First-principles data

Within r2SCAN+rVV10, Sm5TlSi2 in I4/mcm (remark: 4f moments left out; the magnetic order is undecided) is found to have a maximum magnetic moment on an individual atom of 0.03 μB, a magnetization of 0.02 T and a magnitude of the spin polarisation P at the Fermi energy of 10 %.

Within DFT-r2SCAN, Ga₂₄Ru₈Ba₇ in P4/mmm is found to have a volume per atom of 22.9 Å³ per atom.

Measurements on VC (Fm-3m) find a mean surface energy of 1.35 J/m². rock-salt vanadium monocarbide was studied in DFT-r2SCAN, where its mean specific surface energy of the Wulff polyhedron equals 1.34 J/m^2, its Wulff area ratio A_{hkl}/A_total for the dominant form equals 100 %, its flatness of the Wulff construction equals 1, its crystal elongation from the Wulff construction equals 1, its Wulff shape sphericity Ψ equals 0.81 and its ΔE_f (5 nm particle) equals -0.424 eV atom⁻¹.

Lu₂BiScB₄O₁₂ in P1 was studied in DFT-HSE06, where its calculated E_g^dir equals 5.48 eV and its calculated energy gap including spin-orbit interaction equals 4.54 eV.

CdNa₂Te₂ in Cmc2₁ was studied in r2SCAN+rVV10, where its net magnetization equals 0.00 Bohr magnetons per atom.

Ta₂Si₃As in P2₁/m was studied in DFT-r2SCAN, where its G equals 133 GPa and its modulus of elasticity equals 319 GPa.

Mo₂W₈V₂O₃₅ in C2 was studied in r2SCAN+rVV10, where its D_calc equals 6.13 g/cc, its decomposition energy (negative if stable) equals 37 meV atom⁻¹ and its energy of cohesion equals 6.30 eV atom⁻¹.

Within B3LYP, Al₁₈Au₁₈PtS₃₅ in P3m1 is found to have an enthalpy of formation of -0.90 eV atom⁻¹.

Ti3Re2AlB4 in P63/mmc was studied in DFT-r2SCAN, where its enthalpy of formation equals -0.65 eV atom⁻¹.

Within DFT-PBEsol, WTa₂S₆ in P6₃/mcm is found to have a net magnetization of 0.00 Bohr magnetons per atom.

Ti₃Fe₂O₈ in P4₃2₁2 was studied in r2SCAN+U, where its enthalpy of formation equals -2.73 eV atom⁻¹.

Within DFT-r2SCAN, YO(OH) in P21/m is found to have a mean specific surface energy of the Wulff polyhedron of 0.63 J/m^2, a Wulff area ratio A_{hkl}/A_total for the dominant form of 34 %, a flatness of the Wulff construction of 1.81, a crystal elongation from the Wulff construction of 1.17, a Wulff shape sphericity Ψ of 0.83 and a ΔE_f (5 nm particle) of -2.803 eV atom⁻¹.

Within DFT-r2SCAN, a (101̄1)-oriented surface of NiFe₃Zr₂ in R3̄m is found to have a surface formation energy of 2.36 J/m^2.

Pb₂Ca₇Ge₇F₄₈ in R3 was studied in derived from HSE06, and from the study of self-trapping (r2SCAN, with the carrier's self-interaction removed), where its calculated energy gap minus the level depth of the self-trapped hole polaron equals 1.67 eV.

Within DFT-r2SCAN, WMgN₂ in P6̄m2 is found to have a calculated electronic band gap of 0.79 eV.

VHfTe₄ in P2/m was studied in r2SCAN+rVV10, where its D_calc equals 7.27 g/cc, its decomposition energy (negative if stable) equals 66 meV atom⁻¹, its energy of cohesion equals 4.30 eV atom⁻¹ and its total density of states (TDOS) at E_F equals 0.34 per eV per atom.

Experiment gives Sm2O3 (Ia-3) a bulk modulus of 149 GPa (powder, equation of state). C-type samaria was studied in DFT-r2SCAN, where its bulk elastic modulus equals 141 GPa.

The (111) surface of Bi2Mn3InO11 in Pn-3 was studied in DFT-r2SCAN, where its surface formation energy equals 0.69 J/m^2.

Hg₂K₁₂AsTe₅ in R3̄m was studied in DFT-HSE06, where its calculated E_g^dir equals 1.29 eV.

Within r2SCAN+rVV10, Ra₄GeTe₂ in I4̄2d is found to have a D_calc of 6.81 g/cc, a decomposition energy (negative if stable) of 20 meV atom⁻¹ and an energy of cohesion of 3.59 eV atom⁻¹.

Within DFT-r2SCAN, a (112̄0)-oriented surface of OsSeS in R3 is found to have a surface formation energy of 1.58 J/m^2.

Within DD-RSH-CAM with spin-orbit coupling, MoWSe₂S₂ in P6̄m2 is found to have an offset of the lowest direct gap above the band gap calculated with DD-RSH-CAM of 0.08 eV.

Within DFT (LDA), SrCa2N2 in C2/m (compare: mixture) is found to have a V_LDA of 17.64 Å³ per atom and a LDA formation energy of -0.968 eV atom⁻¹.

Ba5Mo4SbO8F21 in P1 was studied in DFT-r2SCAN, where its G equals 22 GPa and its modulus of elasticity equals 53 GPa.

Sn₁₂Au₃Pd₈Ir in P2/m was studied in DFT-r2SCAN, where its enthalpy of formation equals -0.38 eV atom⁻¹.

Within DFT-r2SCAN, AlNb₄Sb₂ in I4/mcm is found to have a bulk elastic modulus of 127 GPa.

Within r2SCAN+rVV10, ZrTiHSe in P4/nmm is found to have a D_calc of 5.98 g/cc, an energy of cohesion of 4.89 eV atom⁻¹ and a total density of states (TDOS) at E_F of 0.342 per eV per atom.

Within DFT-PBEsol, Au₄La₂K in I4/mmm is found to have a net magnetization of 0.00 Bohr magnetons per atom.

HfLuLaCaO₆ in Pc was studied in DFT-r2SCAN, where its volume per atom equals 13.7 Å³ per atom.

Experiment gives V2O5 (Pmmn) a volume of 12.91 Å³/atom (diffraction). Within r2SCAN+D4, shcherbinaite (vanadium(V) oxide) is found to have a volume per atom of 12.5 Å³ per atom.

Within DFT-r2SCAN, LaSrSiO₃N in Pnma is found to have a volume per atom of 13.6 Å³ per atom.

GaLuCaO₄ in Pnma was studied in DFT-HSE06, where its calculated E_g^dir equals 5.17 eV, its D_calc equals 6.04 g/cc and its decomposition energy (negative if stable) equals -10 meV atom⁻¹.